First-principles data

- 3R-copper gallium oxide, zirconium-on-copper substitution (Zr_Cu), dopant: Zr, 7.69%: HSE06 theoretical widest gap near the Fermi level 1.188 eV, theoretical gap between filled and empty levels 0.337 eV, net spin moment of the cell 3 μB; vs experiment: undoped CuGaO2 (R-3m): band gap 2.55 eV (powder, optical absorption)